Calculated properties

| Crystal | Symmetry | Case | experimental value | Method | Remark | Result |
|---|---|---|---|---|---|---|
| BaThP2O8 | C2/c | neutral O vacancy (site 1 of 4), 48-atom cell | - | AM05 | - | computed largest eigenvalue gap in the neighborhood of the Fermi level 3.679 eV; computed HOMO-LUMO gap 3.679 eV |
| ScCu2InO4 | C2/m | Ag substituting for Cu (site 2 of 3), 1 in 8 | - | hybrid DFT (HSE06) | - | computed largest eigenvalue gap in the neighborhood of the Fermi level 2.472 eV; computed HOMO-LUMO gap 2.472 eV |
| WAlO4 | C2/m | Sb substituting for Al, 1 in 8 | - | DFT (LDA) | - | computed largest eigenvalue gap in the neighborhood of the Fermi level 0.412 eV; computed HOMO-LUMO gap 0.153 eV |
| TiMg₆O₈ | Fm3̄m | Sb_Mg, 1-in-24 replacement | - | hybrid DFT (HSE06) | - | computed largest eigenvalue gap in the neighborhood of the Fermi level 2.514 eV; largest on-site spin moment 0.385 Bohr magnetons |
| 1T-SnSe2 | P-3m1 | - | optical gap 1.21 eV (300 K, piezoreflectance) | hybrid DFT (HSE06) | - | computed largest eigenvalue gap in the neighborhood of the Fermi level 1.296 eV; computed HOMO-LUMO gap 1.296 eV |
| Lu2Sn2O7 | Fd-3m | Cd substituting for Lu, 1 in 8 | - | PBEsol+D3 | doubtful: the moment doesn't fit the electron count, so bands are partly filled on this k-mesh | computed largest eigenvalue gap in the neighborhood of the Fermi level 2.540 eV; computed HOMO-LUMO gap 0.000 eV |
| PtNa₂Te₂ | Cmc2₁ | P_Te (5-fold site), 1-in-12 replacement | - | hybrid DFT (HSE06) | - | computed largest eigenvalue gap in the neighborhood of the Fermi level 0.734 eV; computed HOMO-LUMO gap 0.734 eV; total spin moment ms of the cell 1 Bohr magnetons; largest on-site spin moment 0.247 Bohr magnetons |
| Sn₂Zn₂Cu₄SeS₇ | Cc | long dopant–dopant distance | - | B3PW91 | - | computed largest eigenvalue gap in the neighborhood of the Fermi level 1.542 eV; computed HOMO-LUMO gap 1.542 eV |
| lithium indium tungstate (LiInW₂O₈) | C2/c | - | - | PBE0 | - | computed largest eigenvalue gap in the neighborhood of the Fermi level 5.477 eV; computed HOMO-LUMO gap 5.477 eV |
| Zn₂HgCdTe₄ | Amm2 | neutral V_Te (next to 1 Cd, 1 Hg and 2 Zn), supercell of 32 atoms | - | hybrid DFT (HSE06) | - | computed largest eigenvalue gap in the neighborhood of the Fermi level 1.669 eV; computed HOMO-LUMO gap 1.669 eV |
| Ba2In2O5 | Ima2 | Tl substituting for In (4-fold site), 12.5% Tl | Ba2In2O5 (Ima2): optical gap 2.94 eV (at an unstated temperature, by diffuse reflectance spectroscopy, on a polycrystal) | r2SCANh | - | computed largest eigenvalue gap in the neighborhood of the Fermi level 1.913 eV; computed HOMO-LUMO gap 1.913 eV |
| HfLa₂SrO₆ | R3 | - | - | B3LYP | - | computed largest eigenvalue gap in the neighborhood of the Fermi level 6.144 eV; computed HOMO-LUMO gap 6.144 eV |
| scheelite-type barium tungstate | - | Bi_Ba, 1-in-4 replacement | - | HISS | - | computed largest eigenvalue gap in the neighborhood of the Fermi level 4.280 eV; computed HOMO-LUMO gap 1.519 eV; total spin moment ms of the cell 1 Bohr magnetons; largest on-site spin moment 0.258 Bohr magnetons |
| CaLaCuSe2Te | Cmcm | Pb substituting for Cu, 1 in 6 | - | hybrid DFT (HSE06) | - | computed largest eigenvalue gap in the neighborhood of the Fermi level 1.032 eV; computed HOMO-LUMO gap 0.000 eV |
| In₂Cu₂SiS₆ | Cc | neutral In_Si, supercell of 44 atoms | - | DFT (PBEsol) | - | computed largest eigenvalue gap in the neighborhood of the Fermi level 0.485 eV; computed HOMO-LUMO gap 0.000 eV |
| Ti₃Si₅C₈ | R3m | Ge_Si (site 1 of 5), 20% Ge doping | - | DFT (LDA) | - | computed largest eigenvalue gap in the neighborhood of the Fermi level 0.880 eV; computed HOMO-LUMO gap 0.880 eV |